Calculated properties

[DFT-PBE] trigonal Cs2PdC2(11-20) surface (space group No. 164), 5.7 Å thick: CBM depth below vacuum = 0.7 eV
[DFT-PBEsol] trigonal magnesium phosphide(11-20) surface (space group No. 164), 12.4 Å thick: CBM depth below vacuum = 3.4 eV
[PBE+D3(BJ)] monoclinic W2MoS3Se3 (space group No. 8), two-dimensional structure, 1 layer thick (remark: doubtful): CBM depth below vacuum = 3.6 eV
[DFT (LDA)] 2H-SiC (space group P63mc), (10-10) surface, 8.0 Å film, hydrogen-capped: CBM depth below vacuum = 2.0 eV
[DFT-PBEsol] monoclinic NaLiAl2O4(010) surface (space group No. 12), 5.7 Å thick: CBM depth below vacuum = 2.0 eV
[DFT-r2SCAN] orthorhombic silicon dioxide(110) surface (space group No. 20), 4.4 Å thick: CBM depth below vacuum = 2.4 eV [lab value: SiO2 (amorphous): electron affinity = 0.9 eV (298 K)]
[rev-vdW-DF2] WMoS3Se (space group Cm), sheet, 1 layer (remark: doubtful): CBM depth below vacuum = 4.4 eV
[DFT (LDA)] Sn2GeS2Se4, two-dimensional structure (remark: doubtful): CBM depth below vacuum = 5.6 eV
[PBEsol+D3(BJ)] beta-indium monoselenide, two-dimensional structure, N = 2 layers: CBM depth below vacuum = 4.7 eV [lab value: InSe (layered, R3m): electron affinity = 4.45 eV (few layers)]
[DFT (LDA)] rhombohedral ordered In0.5Ga0.5S (space group No. 160), two-dimensional structure, 1 layer thick (remark: doubtful): CBM depth below vacuum = 4.0 eV
[r2SCAN+D3(BJ)] PbF4 (space group I4/mmm), sheet, 1 layer: CBM depth below vacuum = 7.7 eV
[DFT (LDA)] tetragonal copper mercury iodide(101) surface, 11.1 Å thick: CBM depth below vacuum = 4.5 eV
[HSEsol] rock-salt aluminum nitride(110) surface, 7.2 Å thick: CBM depth below vacuum = 3.4 eV [lab value: AlN (wurtzite, P63mc): electron affinity = 1.9 eV (298 K)]
[PBE+D3(BJ)] bismuth(III) selenide, two-dimensional structure: CBM depth below vacuum = 5.0 eV
[HSE06@PBE] tetragonal NaAgCl2(110) surface (space group No. 123), 5.5 Å thick: CBM depth below vacuum = 3.2 eV
[DFT-r2SCAN] rhombohedral GaBNP(11-20) surface (space group No. 160), 9.6 Å thick: CBM depth below vacuum = 4.1 eV